Within DFT-PBE, a (101)-oriented Bi2Cu surface in No. 140 (4.4 Å thick film) is found to have a work function φ of 3.75 eV.
Measurements on WTe2 (Pmn21) find a work function of 4.9 eV ((001) face, laser ARPES). Within r²SCAN+rVV10, a sheet of WTe2 in Pmn21 (2 layers) (remark: doubtful: the result may have an error that comes from the set-up or the analysis) is found to have a work function φ of 4.57 eV.